First-principles data

ωB97M(2) with measured sublimation enthalpies predicts that the reaction Ru(Me-amd)2(CO)2(g) + 3 HCHO(g) → Ru(s) + 2 C2H4(g) + 4 HCN(g) + 5 CO(g) + 6 H2(g) (Me-amd: N,N'-dimethylacetamidinate) (remark: the same calculation in ωB97M-V missed its lab check) has an enthalpy change of the reaction at 298 K of 7.55 eV. r2SCAN meta-GGA gives LuOsB2 (Pnma) (r2SCAN-relaxed structure, b < a < c) a ρ₀λ product along a (constant mean free path approximation) of 27.6 ×10⁻¹⁶ Ω m², a (ρ₀λ)_b, constant mean free path of 32.6 ×10⁻¹⁶ Ω m², a ρ₀λ product along c (constant mean free path approximation) of 34.7 ×10⁻¹⁶ Ω m² and a resistivity scaling figure of merit ρλ (constant-λ approximation, from orientation-averaged σ) of 31.3 ×10⁻¹⁶ Ω m². ωB97M-V//ωB97X-D3(BJ) predicts that the gas-phase dissociative ionization e⁻ + HfH2Cl2 → HfH2Cl⁺ + Cl + 2 e⁻ (remark: not checked against measurements) has an Eth (thermochemical, 0 K) of 12.94 eV. one-shot HSE06 on r2SCAN+rVV10 orbitals and geometries predicts that a free-standing slab model of the anatase (I41/amd) TiO2 (100) surface containing 8 cation layers (bare slab subjected to a biaxial strain of +2%) (remark: not checked against measurements; the k-mesh can miss a band edge) has a mean IE of the two faces of 8.09 eV. r2SCAN-D4//ωB97X-D3(BJ) predicts that the gas-phase ion-pair formation e⁻ + Cu(OMe) → Cu⁻ + OCH3⁺ (rearranged) + e⁻ (remark: not checked against measurements) has an Eth (thermochemical, 0 K) of 8.65 eV. r2SCAN+rVV10 gives zinc blende ZnO with Cd on 50% of the cation sites (stress-free, one quasi-random Zn24Cd24O48 cell) a V per cation of 27.37 Å³. optB88-vdW//rev-vdW-DF2 gives the IrSi(100) surface (Pnma) (outer planes as cut: Ir2/Si/Si/Ir2 at depths of 0.0/1.0/1.8/2.8 Å, axes: 5.6 × 3.3 × 6.3 Å) (remark: not checked against measurements) a work function Φ of 5.29 eV. Experiment gives IrSi (Pnma) a work function of 5.08 eV (photoemission in UHV). ωB97X-D3(BJ) gives gaseous Ga(Me-amd) (name: (N,N'-dimethylacetamidinato)gallium) a min. Ga-N distance (centre to ligand) of 2.120 Å, a longest centre–ligand distance r_max(Ga–N) of 2.129 Å and a N–Ga–N interatomic angle of 62 °.